Computed values

compound, symmetry, system, functional, remark, result, expt.
Mo3RuCo2Si3, "P3m1, No. 156", -, SOGGA, -, N(E) within ~0.2 eV of E_F 0.662 states/eV per atom, -
Ba2GeO2S2, "P2_1/m, No. 11", "(010) surface plane, 15.3 Å film", N12, doubtful: it includes the strain energy of another functional's geometry, surface energy 0.4 J m-2, -
MnAl, Pm-3m, "Mo substituting for Mn, 1 in 16", r2SCAN+rVV10, -, N(E) within ~0.4 eV of E_F 0.516 states/eV per atom; spin polarization around the Fermi energy -42.00 %; cell spin magnetic moment 50.39 μB; max. atomic spin moment m_s 3.481 μB, -
AgCu2I4, "P-42m, No. 111", "neutral point defect I_{i}, 28-atom cell", GFN1-xTB (tight binding), -, N(E) within ~0.4 eV of E_F 1.341 states/eV per atom, -
Cs3MoO3F3, "R3, No. 146", "point defect W_{Mo}, 1 in 4", HSE, -, a-axis length 6.780 Å; c 16.59 Å; avg. dopant–NN distance (3 neighbors) 1.770 Å; ΔV_atom/V_atom 0.092 %, -
Bi2OS2, C2/m, "sheet, 1 layer", r2SCAN+rVV10, -, m_e* 0.59 mₑ, -
wurtz-stannite Ag2CdSiS4, -, "point defect Te_{S} (site 1 of 3), 6.25% Te", HSE, -, a-axis length 7.727 Å; lattice constant b 7.152 Å; c 6.661 Å; d_avg (doped site to nearest atom) 2.473 Å; ΔV_atom/V_atom 2.202 %, -
Hf3AlN, "Cmcm, No. 63", "point defect Pb_{Al}, 1 in 6", r²SCAN, -, substitutional energy 1.0 eV, -
BaScSn, "P4/nmm, No. 129", "(100) surface plane, 7.4 Å film", r2SCAN+rVV10, -, N(E) within ~0.2 eV of E_F 1.322 states/eV per atom, -
CrSCl, Pmmn, "sheet, 2 layers", vdW-DF, -, cleaving energy 0.3 J m-2, -
MgCuIn4, "I4/mcm, No. 140", "point defect Ag_{Cu}, 1 in 4", SCAN+rVV10, doubtful, N(E) within ~0.4 eV of E_F 0.282 states/eV per atom, -
Ag2GaBS4, I-4, "(100) surface, 11.0 Å film", HISS, -, electron affinity (EA) 4.1 eV, -
sodalite-type Sr4Al6O12S, -, -, HSE, -, calculated largest E_g near the Fermi energy 4.455 eV; calculated ε(lowest unoccupied) − ε(highest occupied) 4.455 eV, -
GeSb2Te4, R3m, "Co substituting for Ge, 1 in 4", rev-vdW-DF2, "doubtful: the moment doesn't fit the electron count, so bands are partly filled on this k-mesh", calculated ε(lowest unoccupied) − ε(highest occupied) 0.000 eV, -
Co4Pd, "R-3m, No. 166", "(10-11) surface plane, 4.4 Å film", optPBE-vdW, doubtful: it includes the strain energy of another functional's geometry, surface energy 2.2 J m-2, -
Hf2TiNbSi8, Pm, -, GGA-PBEsol, -, N(E) within ~0.4 eV of E_F 0.364 states/eV per atom, -
GaAlSe3, "R3c, No. 161", -, HSE, -, calculated largest E_g near the Fermi energy 0.965 eV; calculated ε(lowest unoccupied) − ε(highest occupied) 0.965 eV, -
FeAuSb4, "P2_1/c, No. 14", "(010) surface plane, 12.8 Å film", LDA, -, magnetic moment per atom 0.0 μ_B/atom, -
chalcopyrite-type CuPN2, -, "point defect Ir_{Cu}, 1 in 10", HSE, doubtful, calculated largest E_g near the Fermi energy 1.767 eV, -
Zr2Nb, P4/nmm, -, HSE, -, calculated band-gap energy 0.0 eV, -
ordered In0.75Al0.25N, "R-3m, No. 166", "(11-20) surface plane, 4.8 Å film", PBEsol+D3, doubtful: it includes the strain energy of another functional's geometry, surface energy 2.3 J m-2, -
ordered AgPtAl0.5Ga0.5, "Pm, No. 6", -, AM05, doubtful: it includes the strain energy of another functional's geometry, ΔE_mix vs. Pmc21 Ag4AlGa and Pmc21 Pt4AlGa -63.27 meV/atom, -
MgY3Pd2CuAl2, "Amm2, No. 38", -, r²SCAN, -, enthalpy of formation -0.7 eV/atom, -
Ba8Au2AgP, "P2/m, No. 10", "neutral point defect N_{i}, 24-atom cell", optB88-vdW, -, N(E) within ~0.4 eV of E_F 0.764 states/eV per atom, -
Y5Ni2Te, Fmmm, "I substituting for Te, 1 in 4", vdW-DF-cx, -, N(E) within ~0.4 eV of E_F 1.013 states/eV per atom, -
Pd4AgSn, -, "(100) slab, about 8 Å thick (on the ordered crystal's own axes), with Ni for the outermost Pd", TM, -, magnetic moment per atom 0.1 μ_B/atom, -
Ca2Al2Se5, "P-3m1, No. 164", "point defect P_{Se} (6-fold site), 1 in 20", rev-vdW-DF2, "doubtful: the moment doesn't fit the electron count, so bands are partly filled on this k-mesh", cell spin magnetic moment 0.556 μB; max. atomic spin moment m_s 0.138 μB, -
LiYCu2P2, "P-3m1, No. 164", "(10-10) surface plane, 13.6 Å film", GGA-PBEsol, -, vacuum work function 4.6 eV, -
NiAs-type magnesium telluride, "P6_3/mmc, No. 194", -, HSE, -, calculated largest E_g near the Fermi energy 1.505 eV; calculated ε(lowest unoccupied) − ε(highest occupied) 1.505 eV, MgTe (F-43m): band gap = 3.6 eV
ordered Mg0.5Cd0.25Hg0.25Se, "Cm, No. 8", -, r2SCAN+rVV10+SOC, -, m_e* 0.14 mₑ, -
CaRhIn4, Pmma, "Sn substituting for In (next to 2 Ca, 8 In and 2 Rh), 1 in 16", SevenNet-l3i5 (machine-learned potential), -, substitutional energy 0.0 eV, -
Zr2TiPdNi3As4, "Pm, No. 6", "point defect Ir_{Pd}, 1 in 4", r²SCAN, -, a-axis length 6.394 Å; lattice constant b 3.793 Å; c 7.296 Å; avg. dopant–NN distance (10 neighbors) 2.738 Å; ΔV_atom/V_atom -0.289 %, -